Calculated properties

formula, symmetry, case, experimental value, functional, remark, result
ordered In₀.₅Ga₀.₅N, R3m, -, -, GFN1-xTB (tight binding), -, average volume per atom 14.9 Å³ per atom
zinc blende BP, F4̄3m, at 20 GPa, "BP (F-43m) at ambient pressure: shear modulus 136 GPa, Young's modulus 324 GPa; BP (zincblende, F-43m) at ambient pressure: C11 315 GPa, C12 100 GPa (298 K, Brillouin scattering)", DFT-PBE, -, hole eff. mass (directional harmonic avg.) 0.283 m₀; VRH shear modulus G 185.1 GPa; aggregate Young's modulus Y (VRH) 439.2 GPa; C11 425.3 GPa; C12 137.2 GPa
Al₅TaTi₂, P4/mmm, -, -, DFT-r2SCAN, -, C33 229.4 GPa; C44 106.7 GPa; Hill-averaged Poisson ratio 0.220; longitudinal acoustic velocity (polycrystalline average) 6.727 km s⁻¹; transverse elastic wave velocity in the polycrystal 4.032 km s⁻¹; ΘD (elastic) 527.9 K
RhSe₂, P4₂/mnm, -, RhSe2 (phase not stated): optical gap 0.6 eV (298 K), DFT-PBEsol, -, computed band gap 0.00 eV
cubic FeSbV, -, on the lattice of NbFeSb, -, DFT-r2SCAN, doubtful, magnetic moment per atom 0.00 μ_B/atom
AlBN2, R3m, +0.8% biaxial strain in the (0001) plane, -, DFT-PBEsol, -, average volume per atom 8.3 Å³ per atom
D03 LaMg₃, -, -, "a = 7.468 Å (cubic BiF3-type, single crystal, powder X-ray diffraction)", DFT-r2SCAN, -, crystallographic density Dx 3.334 g/cc; average nearest-neighbour interatomic distance 3.248 Å; a-axis length 7.500 Å; Mg-site bond length averaged over the 8 nearest neighbours 3.248 Å
Al₂PtRh, P4/mmm, -, -, DFT-PBEsol, without LO-TO splitting, maximum zone-center phonon frequency (no LO-TO splitting) 390 cm-1
monoclinic O₂Zr, P2₁/c, -, "shear modulus 96.5 GPa (monoclinic), Young's modulus 240 GPa (monoclinic, ceramic), Poisson's ratio 0.3 (monoclinic, ceramic); O2Zr (phase not stated): longitudinal speed of sound 7020 m/s (ceramic, sample density 5.70 g/cm3), transverse speed of sound 3660 m/s (ceramic, sample density 5.70 g/cm3)", DFT-PBEsol, -, VRH shear modulus G 90.58 GPa; aggregate Young's modulus Y (VRH) 232.6 GPa; Hill-averaged Poisson ratio 0.284; longitudinal acoustic velocity (polycrystalline average) 7.162 km s⁻¹; transverse elastic wave velocity in the polycrystal 3.933 km s⁻¹
Pb2MgWO6, Fm-3m, -, -, TASK, -, hole eff. mass (directional harmonic avg.) 0.532 m₀
w-BN, -, at 5 GPa, "BN (hexagonal (layered), P63/mmc): smallest direct gap 6.42 eV (film, 300 K, photocurrent excitation spectroscopy)", DFT-PBEsol, -, computed lowest direct bandgap 8.271 eV
CuGeLi₂, F4̄3m, -, -, DFT (LDA), -, bulk elastic modulus 74 GPa
hexagonal La₂O₃, -, -2.4% biaxial strain in the (0001) plane, "unstrained La2O3 (P-3m1): a = 3.93, c = 6.12 Å (powder X-ray diffraction), density 6.51 g/cm³ (theoretical full density)", DFT-PBEsol, -, a-axis length 3.811 Å; lattice constant c 6.222 Å; crystallographic density Dx 6.914 g/cc; average nearest-neighbour interatomic distance 2.383 Å; minimum first-shell distance around O 2.308 Å; longest O–neighbour distance in the first coordination sphere 2.680 Å
AgAlS₂, P3m1, -0.75% uniaxial strain along [0001], "unstrained AgAlS2 (chalcopyrite, I-42d): band gap 3.13 eV", HSE06@PBE, -, computed lowest direct bandgap 3.094 eV
fcc HNi, -, -, -, DFT-PBEsol, without LO-TO splitting, maximum zone-center phonon frequency (no LO-TO splitting) 611 cm-1
B20 FeSi, -, at 6 GPa, -, PET-OMAD-S (machine-learned potential), -, average volume per atom 10.4 Å³ per atom
CHfNNb, P4/mmm, -, -, DFT-PBEsol, -, crystallographic density Dx 10.99 g/cc; average nearest-neighbour interatomic distance 2.233 Å; a-axis length 3.158 Å; lattice constant c 4.507 Å; Nb-site bond length averaged over the 6 nearest neighbours 2.240 Å
CaAl2Si2-type As₂BaMg₂, -, -, -, GW (G₀W₀@PBE), -, computed lowest direct bandgap 2.256 eV
GeMgN₂, R3̄m, -, "GeMgN2 (Pna21): band gap 4.28 eV (film, optical transmittance)", PBE+D3(BJ), -, computed band gap 2.12 eV
Al₆TiW, P4/mmm, -, -, PW91, -, mean density of states in a window of roughly ±0.2 eV centred on EF 0.335 states/eV per atom
ordered Cd₀.₅Hg₀.₅Se, P4̄m2, -, -, DFT-PBEsol, -, average volume per atom 28.6 Å³ per atom
ordered Ga₀.₅Al₀.₅P, P4̄m2, -, -, PBEsol on HSE06 bands + SOC, -, "hole mobility within the (001) plane at 300 K 135.3 cm²/Vs; μh,c (300 K) 128.2 cm²/Vs; ⟨μh⟩ in the strained plane (300 K) 135.3 cm²/Vs; component of the hole mobility tensor normal to the strained plane at 300 K 128.2 cm²/Vs"
rhombohedral KNbO₃, -, -, -, PET-OMAD-S (machine-learned potential), -, C44 33.57 GPa; Hill-averaged Poisson ratio 0.340; longitudinal acoustic velocity (polycrystalline average) 6.255 km s⁻¹; transverse elastic wave velocity in the polycrystal 3.080 km s⁻¹; ΘD (elastic) 439.4 K
ordered Zr₀.₅Ti₀.₅N, R3̄m, -, -, DFT-r2SCAN, -, a-axis length 3.132 Å; lattice constant c 15.28 Å; crystallographic density Dx 6.413 g/cc; average nearest-neighbour interatomic distance 2.189 Å